DFT results

compound; space group; case; measured; method; remark; V/N [Å³/atom]
Ta3NbC4; #166; -; -; DFT (LDA); -; 10.8
η2-AlCu; #12; (001) plane strained biaxially by +2.4%; unstrained AlCu (C2/m): volume = 14.03 Å³/atom (diffraction); EAM (force field); -; 13.8
InB3N4; #44; -; -; DFT (LDA); -; 10.6
Ta2AuAg; #47; -; -; DFT-PBE; -; 17.6
GaAl3Sb2As2; #6; -1% [010] uniaxial strain; -; DFT-PBEsol; -; 25.7
CdSnAs2; R3m; -; -; PET-OMAD-S (machine-learned potential); -; 28.2
ZnB4Sn; Pmmm; at 8 GPa; -; PET-MAD-S 1.6 (machine-learned potential); doubtful: it relaxed to a cell whose proportions differ from the given one's by over 8%; 10.3
Mg2PBr; #160; -; -; SevenNet-0+D3(BJ) (machine-learned potential); -; 25.7
In4GaBi5; R3m; -; -; DFT-PBE; -; 38.9
PbHgS2; P3m1; -; -; PET-OMat-S (machine-learned potential); -; 31.4
BaSrTiSnO6; #216; (001) plane strained biaxially by -4.5%; -; PET-MAD-S 1.6 (machine-learned potential); -; 12.3
SnGeSi6; #160; -; -; MACE-MPA-0 (machine-learned potential); -; 22.4
W3NbS5Se3; #156; -; -; r2SCAN+D3(BJ); -; 19.2
1T-SnSe2; -; -; volume = 25.73 Å³/atom (diffraction); r2SCAN+rVV10; -; 26.4
ZrS2; P21/c; +1.5% uniaxial strain along [001]; -; DFT-PBEsol; -; 20.0
InNa3Se2; #47; -; -; DFT (r2SCAN); doubtful: the k-mesh, or the interpolation on it, may be too coarse; 31.5
Li4Au2CdSn; #160; -; -; MACE-MPA-0 (machine-learned potential); -; 17.4
NiSi; #59; -0.75% [100] uniaxial strain; unstrained NiSi (Pnma): volume = 12.09 Å³/atom (diffraction); DFT-PBEsol; -; 11.3
Pb6SSe2Te3; #5; -; -; DFT-PBE; -; 32.4
RuNi; P4/mmm; -; -; DFT-PBEsol; -; 11.9
Cd4SeTe3; #1; Cm ordering, 42% unlike pairs; -; bond-order (force field); -; 32.3
Ta3NbN4O4; Cm; -2% biaxial strain in the (100) plane; -; DFT-PBE; -; 13.5
HfTiNb2N4; #25; (001) plane strained biaxially by -1.5%; -; PET-MAD-S 1.6 (machine-learned potential); -; 10.6
CoRu3Si4; #6; +0.75% [100] uniaxial strain; -; CHGNet 0.3.0 (machine-learned potential); -; 13.1